Computed values

PBE+U predicts that NaCl-type HoBi has a D(E) averaged from about 0.2 eV below to about 0.2 eV above EF of 1.525 states/eV per atom, an average vF of 1.440 10⁵ m/s, a spin polarization P close to the Fermi level of -78.15 % and a maximum local spin moment of 3.725 μB. Experimentally, it has an ordered moment of 10.3 μB (for Ho, give or take 0.6, at a low temperature, by neutron diffraction, on a single crystal).
GGA-PBEsol predicts that the (110) surface of rock-salt PbSe (Fm-3m) (8.7 Å film) (remark: doubtful: it includes the strain energy of another functional's geometry) has a surface energy γ of 0.4 J/m².
PBE+rVV10L gives the (11-20) surface of AuAg (R-3m) (4.4 Å film) (remark: doubtful: it includes the strain energy of another functional's geometry) a surface energy γ of 1.2 J/m².
GGA-PBEsol predicts that a (1 1 0)-oriented tetragonal ordered Sc0.6Al0.4N surface (I4/mmm, no. 139) (4.3 Å film) has a surface energy γ of 1.2 J/m².